* (001)-oriented tetragonal SnGe<sub>2</sub> surface (I4<sub>1</sub>/amd), H-terminated 18.0 Å slab: GGA-PBEsol density of states within about 0.2 eV of the Fermi level 0.043 states/eV per atom, surface energy relative to the bulk and H2 molecules 0.472 J/m²
* trigonal YScPd (P31m): HSE density of states within about 0.4 eV of the Fermi level 0.814 states/eV per atom
* tetragonal Ga<sub>2</sub>Se<sub>2</sub>Te (I4<sub>1</sub>md): HSE lattice constant a 7.349 Å, lattice constant c 10.88 Å; vs lab value: a = 7.261, c = 10.72 Å (diffraction)
* triclinic Al<sub>6</sub>PAsSb<sub>4</sub> (P1), tin-for-aluminum substitution (site 6 of 6), 1 in every 24 substituted: r²SCAN+rVV10 (remark: doubtful) substitution energy 1.6 eV
* In2Se5 (I4/m): PET-MAD-S 1.6 (machine-learned potential) elastic constant C44 9.86 GPa, Poisson's ratio (Hill average) 0.208, longitudinal speed of sound in a polycrystal 2.787 km/s, transverse speed of sound in a polycrystal 1.692 km/s, elastic Debye temperature 182.7 K
* orthorhombic Cr<sub>3</sub>Co<sub>5</sub> (Cmmm): r²SCAN (remark: doubtful) lattice constant a 7.010 Å, lattice constant b 7.460 Å, lattice constant c 3.554 Å, density 8.052 g/cm³, mean distance to the nearest neighbour 2.489 Å, mean distance from Cr to its 12 nearest neighbours 2.550 Å
* orthorhombic NaPdPS<sub>4</sub> (Fmmm): HSE computed widest gap near the Fermi level 2.188 eV, computed gap between filled and empty levels 2.188 eV
* monoclinic Zr<sub>2</sub>In (C2/m): r²SCAN+rVV10 computed band gap 0.0 eV
* (100)-oriented tetragonal FeSb<sub>2</sub>O<sub>6</sub> surface (P4<sub>2</sub>/mnm), film 4.7 angstroms in thickness: LDA density of states within about 0.2 eV of the Fermi level 0.205 states/eV per atom, spin polarisation near the Fermi level -55.95 %, largest spin moment on one atom 3.641 μB
* (110)-oriented tetragonal Ti<sub>2</sub>MnFe surface (P4/mmm), film 6.2 angstroms in thickness: PBEsol+DMFT largest lasting moment of a d shell in the paramagnet 1.899 μB, largest instantaneous moment of a d shell 2.612 μB, mass enhancement of the quasiparticles 2.379
* Fe8Ni (I4/mmm): PET-OMat-S (machine-learned potential) (remark: without LO-TO splitting) highest zone-center phonon 287 cm⁻¹
* Sr2In (P31m), neutral In vacancy (9-fold site), 27-atom cell, Sr-rich: MS-B86bl (remark: doubtful: it includes the strain energy of another functional's geometry) formation energy 0.2 eV